DFT results

PbSi5Ge6 (C222, orthorhombic) / r²SCAN / volume: 22.7 Å³/atom
BaSb7O9 (P4/mmm, tetragonal) / HSE06 / volume: 16.1 Å³/atom
SnIn3Ag8 (R3m, rhombohedral) / r²SCAN / volume: 20.1 Å³/atom
V2NbTaO6 (R3, rhombohedral), ferromagnetic (0001) planes stacked antiferromagnetically / PBEsol / volume: 10.6 Å³/atom
Ga2Co5Mn (I4/mmm, tetragonal), (110) in-plane biaxial strain of -2% / PBEsol / volume: 11.2 Å³/atom
C6H10N2O4 (Ibam, orthorhombic), under 2 GPa / rVV10 / volume: 7.5 Å³/atom [lab value: C6H10N2O4 (Ibam) at ambient pressure: volume 8.17 Å³/atom (293 K, diffraction)]
Zn3Be3S4Te2 (P3m1, trigonal) / HSE06 / volume: 19.8 Å³/atom
Ga2LaSi2 (P-3m1, trigonal) / r²SCAN (remark: doubtful: two programs disagree under PBEsol) / volume: 21.8 Å³/atom
ZrPo (P6_3/mmc, hexagonal) / r²SCAN / volume: 26.5 Å³/atom [lab value: volume 24.30 Å³/atom (diffraction)]
ordered AlP0.2Sb0.8 (I-4, tetragonal), under 3 GPa / HSE06 / volume: 26.1 Å³/atom
C6H2B2Cl2O4 (P-1, triclinic), under 2 GPa / r2SCAN+D4 / volume: 11.4 Å³/atom [lab value: C6H2B2Cl2O4 (P-1) at ambient pressure: volume 13.04 Å³/atom (100 K, diffraction)]
TaNi7 (Fm-3m), -3% uniaxial strain along [110] / PBEsol / volume: 11.0 Å³/atom
AlCsAsH (P3m1, trigonal), (0001) in-plane biaxial strain of +2.4% / LDA / volume: 23.9 Å³/atom
BiInCsH (P3m1, trigonal), (0001) in-plane biaxial strain of -2% / HSE06 / volume: 33.0 Å³/atom
C3Cl3N3 (C2/c) / r2SCAN+D3(BJ) / volume: 17.0 Å³/atom [lab value: C3Cl3N3 (Pmmn): volume 21.63 Å³/atom (diffraction)]
InPd6Gd2 (P-3m1, trigonal) / HSE06 / volume: 19.1 Å³/atom
Al3In5N4Sb4 (R3m, rhombohedral) / PBEsol / volume: 20.4 Å³/atom
Ba2UP2O10 (C2/m) / HISS / volume: 15.7 Å³/atom [lab value: volume 15.35 Å³/atom (293 K, diffraction)]
Pd2HfCd (Fm-3m, cubic) / HSE06 / volume: 17.4 Å³/atom
NaCl-type GaN, (110) in-plane biaxial strain of -0.75% / HSE06 / volume: 9.2 Å³/atom [lab value: unstrained GaN (P63mc): volume 11.52 Å³/atom (diffraction)]
InHgCuTe3 (Cm, monoclinic) / MACE-MPA-0 (machine-learned potential) / volume: 33.2 Å³/atom
AlIr4Nb2Ti (R-3m, rhombohedral) / PET-OMat-S (machine-learned potential) / volume: 15.7 Å³/atom
AuPd2Te6 (P-31m, trigonal) / PBEsol / volume: 24.4 Å³/atom
BaVO3 (Cmmm) / PET-OMAD-S (machine-learned potential) / volume: 11.9 Å³/atom